DFT results

| compound | space group | measured | method | result |
|---|---|---|---|---|
| Li<sub>3</sub>Co<sub>4</sub>Cr<sub>3</sub>O<sub>10</sub> | C2, No. 5 | - | r2SCAN+U | magnetization M 1.05 μ_B/atom |
| SrP<sub>2</sub>O<sub>6</sub> (strontium metaphosphate) | C2, No. 5 | SrP2O6 (P21/c): volume 13.76 Å³/atom (diffraction) | r2SCAN | cell volume per atom 14.2 Å³/atom |
| V<sub>2</sub>MnB<sub>2</sub> | P4/mbm, No. 127 | - | r2SCAN | rigidity modulus 232 GPa; E-modulus 552 GPa |
| CuPtO<sub>2</sub> | Pmmm, No. 47 | - | r2SCAN | mass density 10.14 g/cm³; energy above the convex hull of competing phases 60 meV per atom; cohesive energy per atom 4.42 eV/atom; electronic density of states at the Fermi level N(E<sub>F</sub>) 0.35 per eV per atom |
| stibnite antimony sulfide | - | formation enthalpy -141.8 kJ/mol (298 K) | HSEsol | formation enthalpy -0.28 eV/atom |
| Na<sub>3</sub>O(CN) | R3m, No. 160 | - | HSE06 | computed smallest valence-to-conduction band separation at the same k-point 4.48 eV |
| Rb<sub>2</sub>PbF<sub>6</sub> (rubidium hexafluoroplumbate) | Fm-3m, No. 225 | - | r2SCAN | high-frequency dielectric constant ε<sub>∞</sub> (r2SCAN) 2.15 |
| ScCo<sub>3</sub>B<sub>2</sub> | P6/mmm, No. 191 | - | r2SCAN | mass density 6.68 g/cm³; electronic density of states at the Fermi level N(E<sub>F</sub>) 0.349 per eV per atom |
| ArCrI3 | P63/mmc | - | PBE | cell volume per atom 49.4 Å³/atom |
| Lu5Ni2Sb | I4/mcm | - | r2SCAN | magnetization M 0.00 μ_B/atom |
| Ba2AcBiO6 | Fm-3m | - | r2SCANh | computed E<sub>gap</sub> 3.67 eV |
| Rb<sub>2</sub>PtH<sub>4</sub> | I4/mmm, No. 139 | - | r2SCAN | magnetization M 0.00 μ_B/atom |